Formula & Symmetry & Case & Functional & Remark & Formation energy [eV per atom] & measured \\
\hline
Al$_2$STe$_2$ & C2/m & - & r²SCAN+D3(BJ) & - & -0.7 & - \\
YFeC$_2$ & P4/nmm & - & rVV10 & - & -0.3 & - \\
Rb3NbSe2Te2 & Fmm2 & - & PBEsol+D3(BJ) & - & -0.9 & - \\
CeIrAl$_4$Sn$_2$ & P4/mmm & - & HSE06 & doubtful: it includes the strain energy of another functional's geometry & -0.7 & - \\
KNaTa$_2$O$_6$ & Amm2 & - & r²SCAN+rVV10 & - & -3.0 & - \\
Ga7P2As2Sb3 & R3m & - & PBEsol & - & -0.2 & - \\
Rh$_7$Ni$_5$ & Pmm2 & - & SevenNet-l3i5 (machine-learned potential) & - & 0.0 & - \\
Ba$_3$YZn$_4$ & P4/mmm & - & SevenNet-0 (machine-learned potential) & - & -0.2 & - \\
LaFAt$_2$ & R3m & - & PET-MAD-S 1.6+D3(BJ) (machine-learned potential) & - & -2.6 & - \\
Au$_2$Ge & Fm-3m & - & BLYP & - & 0.2 & - \\
Hf$_2$MoC$_2$N & Imm2 & - & PBEsol & - & -0.9 & - \\
TaVMoGa$_4$ & I-4m2 & - & PET-OMAD-S (machine-learned potential) & - & -0.2 & - \\
K$_2$SrZn$_2$Se$_3$S & P1 & P1 configuration, 44% heteroatomic pairs & SevenNet-0 (machine-learned potential) & - & -1.2 & - \\
RhPtCuAl$_6$ & P4mm & - & r2SCAN & - & -0.5 & - \\
Nb$_{12}$AlSi$_5$C$_6$ & P-62m & - & OFR2 & doubtful: it includes the strain energy of another functional's geometry & -0.6 & - \\
RbKZnSe & F-43m & - & PBEsol & - & -0.5 & - \\
Fe9Al2Ga & C2/c & - & MACE-MPA-0 (machine-learned potential) & - & -0.2 & - \\
MnFe11Ag4Pd2Ni2 & I4mm & - & PET-OMat-S (machine-learned potential) & - & 0.2 & - \\
PtPd$_2$Ge$_4$ & R-3m & - & MACE-MPA-0 (machine-learned potential) & - & -0.3 & - \\
Ti$_2$AuAg & Pmma & - & PET-OMAD-S (machine-learned potential) & - & -0.3 & - \\
C$_{14}$H$_{14}$N$_4$S$_6$ & P-1 & - & N12 & doubtful: it includes the strain energy of another functional's geometry & 0.0 & - \\
L12 Pd$_3$Pb & - & - & WC & - & -0.3 & formation enthalpy = -118 kJ/mol, or -0.307 eV per atom (give or take 0.032, by direct synthesis calorimetry) \\
Ba3MgFe2O9 & P-3m1 & - & r2SCAN & - & -2.3 & - \\
ZnGa2SnN4 & Pm & - & PET-OMAD-S (machine-learned potential) & - & -0.3 & - \\